DFT results

Within DFT-r2SCAN, α-cadmium sulfate [Pmn2_1, #31] is found to have an atomic volume of 12.2 Å³ per atom. As measured, it has a volume of 12.12 Å³/atom (diffraction).
Within DFT-r2SCAN, CdSiP2 [I-42d] (remark: the highest of several in any direction) is found to have a νLO(Γ) of 502 cm-1.
Within AM05, wurtzite beryllium oxide is found to have a unit-cell parameter a of 2.699 angstrom and a c of 4.381 angstrom. Measurements on it find a = 2.7, c = 4.384 Å (hexagonal).
AgBiP2S6 [P-1, #2] was studied in r2SCAN+rVV10, where its enthalpy of formation equals -0.35 eV per atom.
monoclinic germanium phosphide was studied in r2SCAN+D4, where its theoretical bandgap equals 0.79 eV. As measured, GeP (C2/m) has a band gap of 0.9 eV.
Within r2SCAN+rVV10, Y2Fe14B [P4_2/mnm, #136] is found to have a unit-cell parameter a of 8.701 angstrom and a c of 11.944 angstrom. In the lab, it shows a = 8.77, c = 12.04 Å (tetragonal R2Fe14B).
Within optB86b-vdW, Co3O4 [Fd-3m] is found to have an atomic volume of 9.3 Å³ per atom. In experiments on it, the volume is 9.43 Å³/atom (301 K, diffraction).
B1 barium selenide (on the r2SCAN+rVV10 structure) was studied in HSE06 with spin-orbit coupling, where its theoretical bandgap equals 2.66 eV. As measured, it has a band gap of 3.42 eV (NaCl type, single crystal, 2 K, indirect, X conduction band to Γ valence band).
Pd2ZrSn [Fm-3m] was studied in PBE+D3, where its enthalpy of formation equals -0.77 eV per atom.
inverse spinel cobalt gallate [Imma, #74] was studied in PBE+U, where its enthalpy of formation equals -1.89 eV per atom.
Within vdW-DF-cx, rock-salt EuS [Fm-3m] is found to have a net magnetic moment μ of 3.47 μ_B/atom. In experiments on it, the saturation moment per atom is 3.4 μB (powder, saturation magnetization extrapolated to 0 K).
Within MS2, orthorhombic zinc monoantimonide [Pbca, #61] is found to have a bulk modulus of 58 GPa. Experimentally, it has a bulk modulus of 54.8 GPa (roughly, at 300 K, from ultrasonic elastic constants).
Within optB88-vdW, chalcanthite (CuSO4·5H2O) is found to have an enthalpy of formation of -1.08 eV per atom. In experiments on CuSO4·5H2O (P-1), the formation enthalpy is -2279.7 kJ/mol for CuSO4(H2O)5.
KCu4AsS4 [P2_1, #4] (on the r2SCAN structure) was studied in TASK, where its theoretical bandgap equals 1.72 eV.
NaBa2Cu3S5 [C2/m] was studied in DFT-r2SCAN, where its atomic volume equals 21.5 Å³ per atom. As measured, it has a volume of 21.12 Å³/atom (150 K, diffraction).
B1 cesium fluoride was studied in DFT-PBE, where its enthalpy of formation equals -2.63 eV per atom. As measured, it has a formation enthalpy of -553.5 kJ/mol (cubic, 298 K).